formula & space group & system & expt. & functional & remark & result \\
\hline
Na6SiWO8 & P2 & +1% biaxial strain in the (100) plane, other dimensions held & - & PET-OMAD-S (machine-learned potential) & - & energy relative to the unstrained structure 1.066 meV atom⁻¹; half-trace of the in-plane stress tensor (compression negative) 1.407 GPa \\
Ta$_{2}$Mo$_{2}$O$_{11}$ & R-3m, No. 166 & - & - & MACE-MPA-0+D3(BJ) (machine-learned potential) & without LO-TO splitting & top zone-centre optical mode 1007 cm^-1 \\
Ge$_{4}$S$_{3}$Se & R-3m, No. 166 & - & - & PET-OMAD-S (machine-learned potential) & - & average volume per atom 19.6 Å3/atom \\
rock-salt TiN & Fm-3m & +0.75% uniaxial strain along [111] & unstrained TiN (Fm-3m): volume = 9.49 Å³/atom (diffraction) & MEAM (force field) & - & average volume per atom 9.6 Å3/atom \\
PdCoGeSi & Pmn2$_{1}$, No. 31 & - & - & PBE & - & D(E) averaged from about 0.2 eV below to about 0.2 eV above E$_{F}$ 0.373 states/eV per atom \\
SrPtSb & P-6m2 & - & a = 4.504, c = 4.507 Å (ordered AlB2 type) & PBEsol & - & a-axis length 4.511 Å; cell length c 4.444 Å; D$_{calc}$ 8.577 g/cm3; mean nearest-neighbor separation 2.877 Å; shortest bond length from Pt to its first coordination sphere 2.604 Å; first-shell Pt bond distance (max.) 2.604 Å \\
MgZnO$_{2}$ & P3m1, No. 156 & - & - & PBEsol & - & D$_{calc}$ 4.259 g/cm3; mean nearest-neighbor separation 1.973 Å; a-axis length 3.265 Å; cell length c 15.42 Å; average Mg-site bond length (4 nearest neighbors) 1.972 Å \\
vanadium mononitride & Fm-3m, No. 225 & - & - & LAK & - & D(E) averaged from about 0.2 eV below to about 0.2 eV above E$_{F}$ 0.831 states/eV per atom; average Fermi velocity 4.294 10⁵ m/s \\
nickel monoxide & - & freestanding sheet, ε$_{biax}$ = +0.75% in plane & - & PBEsol & - & mean nearest-neighbor separation 1.901 Å; thickness d from the bottommost to the topmost atom 0.000 Å; shortest bond length from O to its first coordination sphere 1.901 Å; first-shell O bond distance (max.) 1.901 Å \\
Ge$_{3}$Si & R3m, No. 160 & biaxial ε$_{∥}$ = -1.2%, (11-20) plane & - & PBEsol & - & strain along the (11-20) plane normal 0.618 % \\
IrMoO$_{5}$ & Pmma, No. 51 & shear strain of +2.4% between the [001] and [010] directions & - & optB88-vdW & - & D(E) averaged from about 0.4 eV below to about 0.4 eV above E$_{F}$ 0.401 states/eV per atom; energy relative to the unstrained structure 1.362 meV atom⁻¹; shear stress 1.544 GPa \\
SnSiO$_{4}$ & Cmmm, No. 65 & biaxial ε$_{∥}$ = +1%, (010) plane & - & r2SCAN+rVV10 & - & average volume per atom 10.0 Å3/atom \\
CuAsF$_{4}$ & Cmmm, No. 65 & under an applied pressure of 8 GPa & - & BLYP & - & magnetic moment 0.00 μ_B/atom \\
AuCdSn2 & P-3m1 & - & - & PBEsol & without LO-TO splitting & top zone-centre optical mode 162 cm^-1 \\
β-magnesium hydride & Pa-3, No. 205 & - & - & PET-OMAD-S (machine-learned potential) & - & E − E(Pbcn) 26.21 meV atom⁻¹ \\
Sn$_{2}$PtSe$_{6}$ & P-3m1, No. 164 & under an applied pressure of 4.5 GPa & - & PBE+D3(BJ) & - & a-axis length 3.786 Å; cell length c 15.60 Å; D$_{calc}$ 7.770 g/cm3; mean nearest-neighbor separation 2.639 Å; shortest bond length from Se to its first coordination sphere 2.516 Å; first-shell Se bond distance (max.) 2.700 Å \\
WGe & Pmma, No. 51 & - & - & r2SCAN & doubtful & average Fermi velocity 4.212 10⁵ m/s \\
In2B5AlN8 & P3m1 & - & - & PBE & - & average volume per atom 8.7 Å3/atom \\
Pd$_{3}$Ni$_{3}$Mn$_{2}$N$_{2}$ & P4mm, No. 99 & uniaxial [001] strain of -0.8% & - & PBE & - & average volume per atom 12.6 Å3/atom \\
ZrO2 & P42/nmc & - & ZrO2 (tetragonal, P42/nmc): smallest direct gap = 5.87 eV (film, nanostructure, 5 nm layers in Al2O3 nanolaminate, Al2O3 absorption subtracted, optical transmission and reflection) & HSE06 & - & theoretical E$_{g}$^dir 5.823 eV \\
WTi2V2C5 & R3m & - & - & GFN1-xTB (tight binding) & - & lowest zone-center optical phonon frequency (negative if imaginary) 96.29 cm^-1 \\
InAlO3 & C2/m & at 4 GPa & - & PBE & doubtful & directionally averaged hole effective mass (harmonic mean) 3.617 mₑ \\
B2 AgGd & - & - & - & r2SCAN & doubtful & D(E) averaged from about 0.2 eV below to about 0.2 eV above E$_{F}$ 1.032 states/eV per atom; DOS spin polarization near E$_{F}$ 25.06 % \\
L12 Pd$_{3}$Au & - & biaxial ε$_{∥}$ = +1%, (110) plane & - & PW91 & doubtful & average Fermi velocity 2.452 10⁵ m/s \\
AgAu$_{4}$Pd & P-6m2, No. 187 & - & - & PBEsol & - & D$_{calc}$ 16.33 g/cm3; mean nearest-neighbor separation 2.692 Å; a-axis length 4.615 Å; cell length c 5.527 Å; average Pd-site bond length (11 nearest neighbors) 2.864 Å \\
cubic cesium lead tribromide & Pm-3m, No. 221 & uniaxial [110] strain of +3% & - & GW (G₀W₀@PBE) & - & theoretical band gap 2.31 eV \\
CsKGe$_{2}$Br$_{6}$ & Pm, No. 6 & - & - & PBE0@PBE & - & theoretical E$_{g}$^dir 4.834 eV \\
Ag$_{2}$BiPS$_{4}$ & C2/m, No. 12 & - & - & PET-OMat-S+D3(BJ) (machine-learned potential) & - & lowest zone-center optical phonon frequency (negative if imaginary) -260.1 cm^-1 \\
Sr2ZnS3 & Pnma & - & a = 8.458, b = 4.069, c = 16.401 Å (powder, on the paper's own axes) & PBE & - & a-axis length 8.536 Å; unit-cell parameter b 4.094 Å; cell length c 16.51 Å; D$_{calc}$ 3.878 g/cm3; mean nearest-neighbor separation 2.572 Å; shortest bond length from S to its first coordination sphere 2.337 Å \\
indium(III) nitride & P6$_{3}$/mmc, No. 194 & - & InN (phase not stated): band gap = 0.7 eV (298 K, low doping, approximate) & rSCAN & - & theoretical band gap 0.00 eV \\
Pb2ScTaO6 & P4/mmm & on the lattice of Ba2ScTaO6 & - & PBEsol & - & lowest zone-center optical phonon frequency (negative if imaginary) -154.8 cm^-1 \\
Ti$_{3}$Co$_{3}$Si$_{2}$Ge & P-6, No. 174 & biaxially strained by +2% in the (0001) plane, cell otherwise fixed & - & PBEsol & - & magnetic moment 0.08 μ_B/atom \\